Calculated properties

Zr6CSn in R-3, No. 148
functional: PBEsol
C33: 193.9 GPa
C44: 47.18 GPa
Poisson's ratio (Hill): 0.309
aggregate compressional wave velocity VP: 5.017 km/s
speed of sound (shear waves, polycrystal): 2.636 km/s
Debye temperature from elastic constants: 322.0 K

Sr2AsCl in R-3m, No. 166
functional: PBEsol
V/N: 30.1 Å3/atom

Rb2Na3Br5 in C2/m, No. 12, under uniaxial strain of -1% in the [001] direction
functional: r2SCAN
lattice constant a: 15.69 Å
lattice constant b: 4.512 Å
lattice parameter c: 11.14 Å
volumetric mass density: 3.278 g/cm^3
average nearest-neighbour interatomic distance: 2.996 Å
minimum first-shell coordination distance d_min of Na: 2.839 Å

Li2SiO3 in Cmc21, No. 36, +3.6% strain along the [010] axis, no transverse cell relaxation
functional: PBEsol
energy relative to the unstrained structure: 4.385 meV atom⁻¹
uniaxial tensile stress (negative in compression): 4.419 GPa

Ca2MnSbO6 in C2/m, No. 12
functional: PBEsol
remark: not the ground state
V/N: 11.7 Å3/atom

V6CoPd in Pm-3
functional: SevenNet-l3i5 (machine-learned potential)
formation energy: -0.17 eV per atom

Sr4PbSnS6 in C2/m, No. 12
functional: HSE06
strong optical absorption onset E_onset at 10 μm⁻¹: 2.502 eV
R(589 nm): 24.20 %
n(589 nm): 2.937
589 nm extinction coefficient: 0.000
n(193 nm): 1.214
193 nm extinction coefficient: 1.660

MoCoIrGe in F-43m, No. 216
functional: PBEsol
V/N: 13.2 Å3/atom

Nb in Im-3m, No. 229, -1.6% isotropic strain within the (110) plane
functional: r2SCAN
DOS within ~0.2 eV of EF: 1.471 states/eV per atom
avg. Fermi velocity vF: 5.733 10⁵ m/s
energy relative to the unstrained structure: 3.818 meV atom⁻¹
half-trace of the in-plane stress tensor (compression negative): -2.231 GPa

InMn2Rh3 in P4/mmm, No. 123, under uniaxial strain of -1.6% in the [001] direction
functional: PBEsol+DMFT
computed band gap Eg: 0.00 eV

Cr2Ga2Se5 in P-3m1, No. 164
functional: LDA
lowest optical phonon frequency at Γ (imaginary shown as negative): 29.79 cm^-1

NaBa4Ta3O12 in Im-3m, No. 229, under +1.5% shear between [110] and [001]
functional: MACE-MPA-0 (machine-learned potential)
energy relative to the unstrained structure: 0.793 meV atom⁻¹
shearing stress: 1.148 GPa

GeBr4 in C2/c, No. 15, under 8 GPa
functional: rVV10
conduction-band effective mass: 0.94 m₀

GeSe in P63/mmc
functional: HSE06
computed band gap Eg: 0.00 eV
measured: GeSe (Pnma): band gap 1.0 eV (single crystal, optical absorption)

Cs2Hg2Br2I3Cl in Pm, -1.6% uniaxial strain along [001]
functional: RS-DDH
computed minimum vertical band gap: 4.039 eV

As4Se2S3 in C2/c
functional: MGGAC
median energy of optical excitations: 4.898 eV

TaVB4 in Pmma, No. 51
functional: HSE12s
DOS within ~0.4 eV of EF: 0.288 states/eV per atom

Ga2S3 in Cm, No. 8, under uniaxial strain of +1.6% in the [001] direction
functional: r2SCANh
computed band gap Eg: 2.56 eV
measured: unstrained Ga2S3 (Cc): band gap 2.8 eV

MoCuAl2 in P4/mmm
functional: OFR2
V/N: 13.8 Å3/atom

Ir2CuAl in P4/mmm, No. 123
functional: PBEsol
DOS within ~0.2 eV of EF: 0.926 states/eV per atom
avg. Fermi velocity vF: 3.092 10⁵ m/s
Voigt–Reuss–Hill shear modulus: 107.5 GPa
modulus of elasticity (Hill average): 283.1 GPa
C11: 438.7 GPa
C12: 121.7 GPa

HfTiZr4Ga4 in P4/m, No. 83
functional: r2SCAN
V/N: 19.4 Å3/atom

In5P3Sb2 in Imm2, +4.5% biaxial strain in the (001) plane
functional: HSE06
computed band gap Eg: 0.31 eV

Al4Pb in P-3m1, No. 164
functional: MACE-MPA-0 (machine-learned potential)
C11: 53.85 GPa
C12: 36.60 GPa
C13: 30.54 GPa
C33: 49.78 GPa
C44: -0.41 GPa

IrSn4 in Ccce, No. 68
functional: TM
computed band gap Eg: 0.00 eV
measured: IrSn4 (I41/acd): band gap 0 eV (a metal, no gap)

CaAs4 in P21/c
functional: vdW-DF3-opt1
conduction-band effective mass: 0.48 m₀

2H-NbSe2 in P63/mmc
functional: rVV10
remark: doubtful: a label or description may not fit the structure that was computed
DOS within ~0.2 eV of EF: 1.012 states/eV per atom
Voigt–Reuss–Hill shear modulus: 18.63 GPa
modulus of elasticity (Hill average): 49.20 GPa
E − E_1T: -18.55 meV atom⁻¹

In3Al2N2As3 in Imm2, No. 44
functional: r2SCAN
V/N: 20.3 Å3/atom

TiCoSi in Pnma, No. 62, under uniaxial strain of +2% in the [100] direction
functional: r2SCAN
maximum first-shell bond length around titanium: 3.209 Å
mean strain normal to the load axis: -0.484 %

Sn3S2Te in Immm, on the lattice of Pb3S2Te
functional: r2SCAN-L
computed band gap Eg: 0.00 eV

Pd8Te in I4/mmm
functional: BEEF-vdW
DOS within ~0.2 eV of EF: 1.049 states/eV per atom

PdCuAuIn in Pmmm, No. 47
functional: PET-OMat-S (machine-learned potential)
formation energy: -0.27 eV per atom

rocksalt LuBi in Fm-3m, No. 225
functional: r2SCAN
V/N: 29.9 Å3/atom